First-principles data

We ran PBEsol on monoclinic Ge₆Si₅C (space group Pm, No. 6) and found that its electronic density of states near the Fermi level (within about 0.4 eV) is 0.083 states/eV per atom. When stannite copper cadmium germanium selenide is calculated with HSE06 (remark: doubtful), the calculated maximum gap around the Fermi energy is 0.848 eV. Measurements on it find a band gap of 1.14 eV (powder, external quantum efficiency edge). When Sc2Ni6Si (space group C2/m) is calculated with PBEsol, the electronic density of states near the Fermi level (within about 0.2 eV) is 0.557 states/eV per atom, the shear modulus (VRH average) is 61.00 GPa, the isotropic Young's modulus in the Voigt–Reuss–Hill (VRH) scheme is 163.4 GPa, the νH is 0.339, the longitudinal acoustic velocity (polycrystalline average) is 6.055 km/s and the shear sound speed (polycrystalline) is 2.987 km/s. We ran HSE06 on orthorhombic lanthanum yttrium oxide (space group Pnma, No. 62) and found that its calculated bandgap energy is 6.33 eV. We ran HSE06 on the (100) surface of tetragonal BaNiAuP (space group P4/nmm, No. 129) (3.9 Å film) and found that its calculated minimum vertical band gap is 0.838 eV. When the (010) surface of orthorhombic Sr₄Ag (space group Fdd2, No. 43) (7.5 Å film) is calculated with EV93, the electronic density of states near the Fermi level (within about 0.2 eV) is 0.985 states/eV per atom. When a 2D sheet of tetragonal Ni₅GeS₂ (space group I4/mmm, No. 139) (2 layers) is calculated with LDA (VWN), the electronic density of states near the Fermi level (within about 0.2 eV) is 0.614 states/eV per atom. We ran LAK on Pd substituting for Si in tetragonal dihafnium silicide (Hf₂Si) (space group I4/mcm, No. 140) (25% Pd) and found that its electronic density of states near the Fermi level (within about 0.4 eV) is 0.614 states/eV per atom. We ran PBEsol on the (110) surface of cubic ScPdNiGa (space group F4̄3m, No. 216) (10.9 Å film) and found that its electronic density of states near the Fermi level (within about 0.2 eV) is 0.627 states/eV per atom. When a neutral Ru vacancy in tetragonal Ti₃RuCu₂ (space group P4/mmm, No. 123) (24-atom cell) is calculated with r2SCAN+D3(BJ) (remark: doubtful), the net spin magnetic moment per cell is 7.305 Bohr magnetons. We ran HISS on monoclinic WTi₇Si₅Ge₃ (space group Pm, No. 6) and found that its electronic density of states near the Fermi level (within about 0.4 eV) is 0.374 states/eV per atom. When the (0001) surface of rhombohedral Au₆AgSn₈ (space group R3̄, No. 148) (12.5 Å film) is calculated with r2SCAN, the mean nearest-neighbour distance is 2.816 Å, the geometric slab thickness excluding atomic radii is 10.20 Å and the minimum atomic pair distance r_min is 2.756 Å. When a (101) film of WSi (about 11 Å thick, with C for the outermost Si) is calculated with HSE06, the calculated bandgap energy is 0.00 eV. We ran PBEsol on a (101̄0)-oriented film of TaCrGe (about 12 Å thick (on the ordered crystal's own axes), with Zr for the outermost Ta) and found that its vacuum work function is 3.96 eV. We ran r2SCAN on Heusler LiNi₂Ge and found that its unit-cell parameter a is 5.616 Å. We ran PBEsol on a (110) film of BaZn (about 11 Å thick) and found that its unit-cell parameter a is 3.989 Å, its length of lattice vector b is 5.641 Å, its mean nearest-neighbour distance is 3.305 Å and its z_max − z_min of the atomic positions is 8.656 Å.